Compound & Space group & Case & Theory & Result & measured \\
\hline
C16 Zr$_2$Ni & - & - & PBE & a 6.501 Å; c 5.240 Å; theoretical density 7.233 g cm⁻³; average nearest-neighbor distance 2.715 Å; minimum nearest-neighbour distance 2.620 Å & a = 6.509, c = 5.259 Å (303 K, powder XRD), density 7.234 g/cm³ (single crystal, 293 K) \\
monoclinic InSe & - & - & PBE+D3(BJ) & a 11.89 Å; lattice parameter b 4.140 Å; c 4.504 Å; theoretical density 6.210 g cm⁻³; average nearest-neighbor distance 2.689 Å; ∠(a, c) of the conventional cell 110.8 degrees & InSe (rhombohedral, R3m): density 5.59 g/cm³ \\
GaAlNAs & P3m1 & Sn$_{\mathrm{Ga}}$ defect, sublattice concentration 1/9 & PBE & a 3.654 Å; c 6.043 Å; ⟨d⟩ from the doped site to its 3 NNs 2.532 Å; atomic volume change ΔΩ/Ω$_0$ 2.325 % & - \\
Pb$_7$S$_5$Te$_2$ & P$\bar{1}$ & - & PBEsol & a 4.288 Å; lattice parameter b 7.423 Å; c 12.83 Å & - \\
InGaSSe & P3m1 & - & PBE+D3(BJ) & a 3.815 Å; c 16.12 Å & - \\
Ca$_2$PtZn intermetallic & Amm2 & - & PBE & a 4.346 Å; lattice parameter b 4.234 Å; c 10.81 Å; theoretical density 5.687 g cm⁻³; average nearest-neighbor distance 2.821 Å; minimum nearest-neighbour distance 2.570 Å & - \\
ZrTa$_3$C$_4$ (zirconium tantalum carbide) & Pm$\bar{3}$m & Si$_{\mathrm{C}}$ defect (next to 4 Ta and 2 Zr), sublattice concentration 1/16 & PBEsol & a 4.535 Å; ⟨d⟩ from the doped site to its 6 NNs 2.413 Å; atomic volume change ΔΩ/Ω$_0$ 3.047 % & - \\
K$_2$AgAs (potassium silver arsenide) & Cmcm & - & PBE & a 10.13 Å; lattice parameter b 7.951 Å; c 6.139 Å; theoretical density 3.505 g cm⁻³; average nearest-neighbor distance 3.002 Å; average nearest-neighbor distance around As (CN = 2) 2.563 Å & - \\
TiTaSi2 & P-6m2 & Ga substituting for Si, 1 in 18 & r²SCAN & a 2.929 Å; c 8.316 Å; ⟨d⟩ from the doped site to its 12 NNs 2.809 Å; atomic volume change ΔΩ/Ω$_0$ 0.425 % & - \\
A15 Mo$_3$Ge & Pm$\bar{3}$n & - & r²SCAN & a 4.940 Å & a = 4.93 Å (cubic) \\
Ga$_3$AlN$_2$As$_2$ & P3m1 & Mg$_{\mathrm{Al}}$ defect, sublattice concentration 1/4 & PBE & a 3.596 Å; c 12.31 Å; average distance from the dopant site to its nearest neighbor 2.000 Å; atomic volume change ΔΩ/Ω$_0$ -0.147 % & - \\
BiSbSeTe2 & R3m & As substituting for Se, 1 in 7 & PBE+D3(BJ) & a 4.225 Å; c 29.54 Å; ⟨d⟩ from the doped site to its 6 NNs 2.963 Å; atomic volume change ΔΩ/Ω$_0$ -0.842 % & - \\
YSc2InN4 & I-4m2 & Sn substituting for In, 1 in 4 & PBE & a 4.679 Å; c 9.367 Å; ⟨d⟩ from the doped site to its 6 NNs 2.353 Å; atomic volume change ΔΩ/Ω$_0$ 0.322 % & - \\
cubic BaZrO3 & Pm-3m & N substituting for O, 8.33% N & PBEsol & a 4.197 Å; ⟨d⟩ from the doped site to its 2 NNs 2.124 Å; atomic volume change ΔΩ/Ω$_0$ 0.835 % & - \\
Pt2Ga3 & P-3m1 & Ni substituting for Pt, 1 in 12 & PBEsol & a 4.213 Å; c 5.222 Å; ⟨d⟩ from the doped site to its 11 NNs 2.634 Å; atomic volume change ΔΩ/Ω$_0$ -1.270 % & - \\
rosiaite-type CaSb$_2$O$_6$ & - & As$_{\mathrm{Sb}}$ defect, sublattice concentration 1/16 & r²SCAN & a 5.231 Å; c 5.037 Å; ⟨d⟩ from the doped site to its 6 NNs 1.858 Å; atomic volume change ΔΩ/Ω$_0$ -0.874 % & - \\
GeSiO$_4$ & P$\bar{4}$2$_1$m & - & LDA & a 4.269 Å; c 5.555 Å; theoretical density 5.404 g cm⁻³; average nearest-neighbor distance 1.787 Å; minimum nearest-neighbour distance 1.771 Å & - \\
LiP$_5$ (lithium phosphide) & Pna2$_1$ & Ge$_{\mathrm{P}}$ defect (site 5 of 5), sublattice concentration 1/20 & PBE & a 10.60 Å; lattice parameter b 6.736 Å; c 6.611 Å; ⟨d⟩ from the doped site to its 2 NNs 2.428 Å; atomic volume change ΔΩ/Ω$_0$ 1.095 % & - \\
LiC (lithium carbide) & Immm & Ga$_{\mathrm{C}}$ defect, sublattice concentration 1/16 & PBE & a 3.688 Å; lattice parameter b 4.931 Å; c 5.410 Å; atomic volume change ΔΩ/Ω$_0$ 4.707 % & - \\
zinc-blende ZnS & F$\bar{4}$3m & N$_{\mathrm{S}}$ defect, sublattice concentration 1/16 & r²SCAN & a 5.330 Å; ⟨d⟩ from the doped site to its 4 NNs 1.954 Å; atomic volume change ΔΩ/Ω$_0$ -3.268 % & - \\
Al2PAs & R3m & - & PBE & a 3.971 Å; c 19.46 Å; theoretical density 2.995 g cm⁻³; average nearest-neighbor distance 2.410 Å; minimum nearest-neighbour distance 2.386 Å & - \\
In$_2$GaAlSb$_4$ (indium gallium aluminum antimonide) & P$\bar{4}$m2 & Ti$_{\mathrm{Ga}}$ defect, sublattice concentration 1/4 & PBEsol & a 4.495 Å; c 12.62 Å; ⟨d⟩ from the doped site to its 4 NNs 2.691 Å; atomic volume change ΔΩ/Ω$_0$ 0.611 % & - \\
CuZn$_2$AlSe$_4$ (copper zinc aluminum selenide) & I$\bar{4}$2m & Pb$_{\mathrm{Al}}$ defect, sublattice concentration 1/4 & PBE & a 5.740 Å; c 11.49 Å; ⟨d⟩ from the doped site to its 4 NNs 2.789 Å; atomic volume change ΔΩ/Ω$_0$ 3.104 % & - \\
WMoSe$_2$Te$_2$ & P3m1 & Nb$_{\mathrm{W}}$ defect, sublattice concentration 1/4 & PBE+D3(BJ) & a 3.409 Å; c 13.01 Å; ⟨d⟩ from the doped site to its 6 NNs 2.656 Å; atomic volume change ΔΩ/Ω$_0$ 0.295 % & - \\